Calculated properties

compound & space group & case & theory & remark & result & measured \\
\hline
Ni2GaS3 & Cm & Imm2 atomic arrangement & r2SCAN & - & cell volume per atom 16.9 Å³ per atom & - \\
BaPtTeO6 & P312 & - & r2SCAN & doubtful & direction-averaged hole mass mh (harmonic mean) 4.245 m0 & - \\
SnC9Si2 & P-4m2 & - & r²SCAN-L & - & DOS near EF (about ±0.4 eV) 0.048 states/eV per atom & - \\
Sc2MnAuC & P4/mmm & - & SOGGA & not the ground state; doubtful & net spin moment 0.25 Bohr magnetons per atom & - \\
VPtSe2Te2 & Cm & all spins aligned parallel & HISS & - & calculated band gap Eg 0.00 eV & - \\
CaMn2P2 & I4/mmm & spins alternating (100) planes & PBEsol & - & DOS near EF (about ±0.4 eV) 1.004 states/eV per atom; maximum atom-resolved spin moment 0.003 μB; total energy relative to the ferromagnetically initialized calculation 49.01 meV per Mn atom & CaMn2P2 (P-3m1): ordered moment = 4.2 μB (single crystal, for Mn, 6 K, single-crystal neutron diffraction) \\
Pb2ZnWO6 (lead zinc tungstate) & I4/m & - & GAM & - & optical absorption threshold at 10 per micron 3.011 eV; reflectance R at λ = 589 nm 24.39 %; n(589 nm) 2.951; Im(ñ) at 589 nm 0.000; n(193 nm) 1.999; Im(ñ) at 193 nm 1.734 & - \\
MnPd5 & Cmmm & - & mBEEF & - & DOS near EF (about ±0.2 eV) 0.676 states/eV per atom; spin polarization ratio near the Fermi energy -18.51 %; maximum atom-resolved spin moment 4.183 μB & - \\
CrAlF6 & Fm-3m & - & r2SCAN & - & ρ 3.162 g/cm^3; avg. NN distance rNN 1.811 Å; lattice parameter along the a axis 7.401 Å; Cr-site bond length averaged over the 6 nearest neighbours 1.902 Å & - \\
C5FeO5 & C2/c & under biaxial strain of +2.4% in the (100) plane & HSE06+D3 & - & first-shell C bond distance (max.) 1.147 Å & - \\
C10H8Br2F2N2Pd & P-1 & at 0.5 GPa & r²SCAN+rVV10 & doubtful & direction-averaged hole mass mh (harmonic mean) 2.782 m0 & - \\
GaSc2N3 & Cmcm & Cmcm ordering, 44% unlike pairs & PBEsol & - & relative energy vs. Amm2 ordering -27.03 meV/atom & - \\
Sn3GeO8 & Immm & (001) biaxial strain, ε∥ = -2.4%, ε⊥ = 0 & HSE06 & - & optical absorption threshold at 10 per micron 5.755 eV; reflectance R at λ = 589 nm 8.885 %; n(589 nm) 1.849; Im(ñ) at 589 nm 0.000; n(193 nm) 2.048; Im(ñ) at 193 nm 0.206 & - \\
Cd2Ta3O8 & C2/m & - & PBEsol & - & DOS near EF (about ±0.4 eV) 0.320 states/eV per atom & - \\
RbKTiCl6 & I-4 & - & PBEsol & without LO-TO splitting & highest Γ-point phonon frequency 330 cm⁻¹ & - \\
FeIr3 & I4/mmm & - & PBEsol & - & polycrystalline longitudinal elastic wave velocity vl 5.283 km s⁻¹; polycrystalline transverse sound velocity 3.097 km s⁻¹; Debye temperature ΘD from the average sound velocity 430.5 K & - \\
CdZnSi2O6 & P3m1 & - & OFR2 & - & cell volume per atom 10.3 Å³ per atom & - \\
Ag2MnSeO6 & R3 & - & HSE06 & - & optical absorption threshold at 10 per micron 3.102 eV; reflectance R at λ = 589 nm 19.14 %; n(589 nm) 2.556; Im(ñ) at 589 nm 0.007; n(193 nm) 1.786; Im(ñ) at 193 nm 1.086 & - \\
Sn5S2Se2Te & R3m & at p = 1 GPa & PBEsol & - & cell volume per atom 25.6 Å³ per atom & - \\
UCuC2 & P4/nmm & - & PBEsol & - & DOS near EF (about ±0.2 eV) 0.790 states/eV per atom; spin polarization ratio near the Fermi energy 51.21 %; maximum atom-resolved spin moment 0.586 μB & - \\
Sn2Ge5Se3Te4 & Cm & +1% biaxial strain in the (100) plane & SevenNet-l3i5 (machine-learned potential) & - & elastic strain energy 0.860 meV/atom; mean biaxial stress (tension positive) 0.471 GPa & - \\
Cd6TeS5 & P31m & - & Stillinger-Weber (force field) & - & cell volume per atom 26.2 Å³ per atom & - \\
Cd6S2SeTe3 & P3m1 & [0001] axis strained uniaxially by +2% & SOGGA11-X & - & calculated band gap Eg 2.42 eV & - \\
CuAl6 & C2/m & at p = 10 GPa & r2SCAN & - & lattice parameter along the a axis 4.707 Å; lattice parameter b 2.719 Å; c-axis lattice parameter 15.33 Å; ρ 3.836 g/cm^3; avg. NN distance rNN 2.638 Å; shortest bond length from Al to its first coordination sphere 2.532 Å & - \\
Nb2Au & C2/m & - & HSE06 & - & calculated band gap Eg 0.00 eV & - \\
BaCuSO & Pmmm & -0.75% uniaxial strain along [001] & AM05 & - & calculated band gap Eg 0.00 eV & - \\
In2Al4P3Sb3 & P3m1 & - & PET-MAD-S 1.6 (machine-learned potential) & - & ΔEf -0.35 eV per atom & - \\
C2H6Cd & P21/c & at p = 2 GPa & HSE06+D3(BJ) & - & calculated lowest direct band-gap energy E_dir 5.033 eV & - \\
AgCu & P4/mmm & - & OFR2 & - & cell volume per atom 14.1 Å³ per atom & - \\
Hf2Mn & I4/mmm & keeping the Ta2Mn lattice & PBEsol & - & DOS near EF (about ±0.2 eV) 1.204 states/eV per atom; average Fermi velocity 2.909 10⁵ m/s; G_VRH 62.84 GPa; Hill Young's modulus EH 171.2 GPa; elastic stiffness c11 352.7 GPa; elastic stiffness c12 126.3 GPa & - \\
AuCuIn2Pb4 & P3m1 & keeping the AuCuIn2Sn4 lattice & PBEsol & doubtful & DOS near EF (about ±0.2 eV) 0.360 states/eV per atom & - \\
TaSiC2 & P-4m2 & - & PET-MAD-S 1.6 (machine-learned potential) & - & bulk modulus B0 208 GPa & - \\